PBEsol+U gives the (101) face of tetragonal scheelite BiVO4 (slab thickness = 4.7 Å) an electron affinity of 3.28 eV.
PBEsol predicts that trigonal Ti3W3Al2C4 (P3m1) has an electronic density of states near the Fermi level (within about 0.4 eV) of 0.450 states/eV per atom, an isotropic shear modulus μ (Hill approximation) of 138.2 GPa, a VRH Young's modulus of 341.1 GPa, a C11 of 399.4 GPa, a C12 of 121.0 GPa and a C13 of 131.8 GPa.
HSE06 gives the (010) face of monoclinic YAu6Al (C2/m) (slab thickness = 10.8 Å) a work function of 4.38 eV.
As measured, bulk Rb2ZrCl4Br2 (alloy, Fm-3m) has an optical gap of 3.78 eV (optical band gap). r²SCAN+SOC predicts that the (010) face of monoclinic Rb2ZrCl4Br2 (C2/m) (slab thickness = 7.2 Å) has a computed direct gap E_g,dir of 3.661 eV.
LDA gives the (100) face of orthorhombic Si3C2Ge (Pmn21) (slab thickness = 9.3 Å) (remark: doubtful: it includes the strain energy of another functional's geometry) a surface energy per unit area of 1.89 J m-2.
WC predicts that the (101) face of tetragonal Ba2CaCu2ZnO6 (P4/mmm) (slab thickness = 7.3 Å) has a work function of 3.71 eV.
HISS predicts that hexagonal SrMgGa4 (P-6m2) has an electronic density of states near the Fermi level (within about 0.2 eV) of 0.212 states/eV per atom.
HSE06 predicts that monoclinic Mn2CoPtNi8 (P2/m) has an electronic density of states near the Fermi level (within about 0.4 eV) of 0.238 states/eV per atom, an electron spin polarization in an energy window around E_F of -14.20 % and a largest local spin magnetic moment μ_spin of 4.020 Bohr magnetons.
HISS predicts that the (100) face of monoclinic CaYAgS3 (P21/m) (slab thickness = 7.3 Å) has a computed band-gap energy of 1.99 eV.
As measured, PdS (P42/m) has a band gap of 1.6 eV (approximate, n-type). HSE06 predicts that Cl substituting for S in vysotskite (PdS) (P42/m) (1 in 16) has a computed maximum bandgap in the neighbourhood of the Fermi energy of 0.690 eV and a computed energy of the lowest unoccupied state relative to the highest occupied state of 0.000 eV.
r²SCAN+rVV10 predicts that the (110) surface of OsRuP4 (P2/m) (12.6 Å film) (remark: doubtful: it includes the strain energy of another functional's geometry) has a surface energy per unit area of 1.97 J m-2.
PBEsol predicts that the point defect Va_In[0] in monoclinic ScIn2Hf4N7 (C2/m) (28-atom supercell) has an electronic density of states near the Fermi level (within about 0.4 eV) of 0.207 states/eV per atom.
r2SCAN gives the point defect Cd_Nb in tetragonal NbAs (I41md) (1-in-18 replacement) a length of lattice vector a of 3.471 Å, a unit-cell parameter c of 11.83 Å, an average distance from the dopant site to its 6 nearest neighbors of 2.734 Å and a ΔV_atom/V_atom of 1.299 %.
r²SCAN+D3(BJ) gives the (11-20) surface of ScInAl (P-6m2) (13.9 Å film) a work function of 4.28 eV.
r²SCAN+D3(BJ) predicts that Bi2Ge2O7 (C2/m) has a computed direct gap E_g,dir of 2.462 eV.
BEEF-vdW predicts that a neutral Al-on-Au antisite in Sr2AuAl (R3m) (52-atom cell, from the pure elements) (remark: doubtful: it includes the strain energy of another functional's geometry) has a defect formation energy of 1.09 eV.